Tm₄Si₂O₇S₃ (No. 141) was studied in r2SCAN (remark: 4f moments left out), where its net magnetic moment equals 0.0 μB per atom.
Within r2SCAN+rVV10, the (110) surface of Co2ZnGa4Ge (P2) (no spin) is found to have a surface energy of 1.3 J/m².
When PbO (P4/nmm) is measured, the volume is 19.67 Å³/atom (182 K, diffraction). PbO (Aem2) was studied in r2SCAN+rVV10, where its volume equals 19 Å³ per atom.
Within r2SCAN+rVV10, the Sr₂AgAsTe (112̄8) surface (No. 194) is found to have an ionization potential of 3.8 eV.
Within r2SCAN+U, ZnMnAs2O7 (P21/c) is found to have a density of 4.71 g/cm³ and an energy above competing phases of 11 meV/atom.
Tl2In2SiSe6 (I4/mcm) was studied in r2SCAN+rVV10, where its density equals 6.00 g/cm³ and its cohesive energy equals 3.42 eV/atom.
LiVO(P2O7) (P21/c) was studied in r2SCAN, where its shear modulus equals 20 GPa and its Young's modulus equals 46 GPa.
Within r2SCAN, Hf4TaGe3 (I4/mcm) is found to have a shear modulus of 66 GPa and a Young's modulus of 173 GPa.
Within HSE06, La₂Ti₂Si₂O₁₁ (No. 12) is found to have a calculated band gap of 3.2 eV.
Within r2SCAN, the potassium calcium tantalum oxide KCa₂Ta₃O₁₀ (No. 14) is found to have a density of 6.19 g/cm³, an energy above competing phases of 26 meV/atom and a cohesive energy of 6.76 eV/atom.
the cobalt thorium nitride Co₂Th₃N₅ (No. 71) was studied in r2SCAN+rVV10, where its formation energy equals -1.4 eV per atom.
Within r2SCAN, the sodium scandium hafnium selenide NaScHfSe₄ (No. 11) is found to have a density of 5.05 g/cm³, an energy above competing phases of 4 meV/atom and a cohesive energy of 4.80 eV/atom.
Cd₂InGaGe₂N₆ (No. 122) was studied in r2SCAN, where its binding energy of a hydrogen-like donor equals 12.9 meV, its orbital radius of a hydrogen-like donor equals 47.5 Å and its static permittivity that screens a point charge equals 11.8.
Cs₂K₂MgIn₂As₄ (No. 12) was studied in r2SCAN+rVV10, where its formation energy equals -0.7 eV per atom.
Ta₃VNi₂ intermetallic (No. 42) was studied in r2SCAN, where its largest atomic moment equals 1.09 μB, its magnetisation equals 0.00 T, its size of the spin polarisation at Fermi level equals 0.00 % and its lead of parallel spins over the best other order equals -8 meV per magnetic atom.
the platinum molybdenum oxide PtMo₁₅O₄₇ (No. 1) was studied in r2SCAN, where its shear modulus equals 36 GPa and its Young's modulus equals 77 GPa.
Within r2SCAN, the vanadium technetium cobalt silicide V₂Tc₂CoSi (No. 164) is found to have a net magnetic moment of 0.2 μB per atom.
L12 FePd₃ was studied in r2SCAN, where its mean surface energy of the equilibrium shape equals 1.74 J/m², its share of the equilibrium shape on its main form of face equals 50 %, its flatness of the equilibrium shape equals 1, its elongation of the equilibrium shape equals 1, its sphericity of the equilibrium shape equals 0.96 and its formation energy of a 5 nm particle equals 0.039 eV per atom.
Ac3O4 (P-31m) was studied in r2SCAN, where its formation energy equals -3.4 eV per atom.
Within r2SCAN+rVV10, manganese(II) thiocyanate (No. 12) is found to have a formation energy of -0.1 eV per atom.
Within r2SCAN, an interstitial H atom in Sr₃La₃Sc₃Ge₂SiO₁₈ (No. 143) is found to have a binding energy of one added H atom of -3.12 eV, a volume that one added H atom takes up of 4.2 Å³ and a change of the cell's net moment with one H atom added of 1 μB.
Within r2SCAN+U, Ca₇Mn₈AsTe₈O₄₈ (No. 1) (remark: the magnetic order is undecided) is found to have a largest atomic moment of 3.31 μB, a magnetisation of 0.01 T and a lead of parallel spins over the best other order of -1.5 meV per magnetic atom.
Within BEEF-vdW, the sodium gadolinium osmium silicide NaGdOs₃Si₃ (No. 129) (remark: the magnetic order is undecided) is found to have a largest atomic moment of 6.93 μB, a magnetisation of 0.00 T, a size of the spin polarisation at Fermi level of 0.00 % and a lead of parallel spins over the best other order of -4 meV per magnetic atom.
the cobalt nickel silicide CoNi₃Si₈ (No. 221) was studied in r2SCAN, where its bulk modulus equals 177 GPa.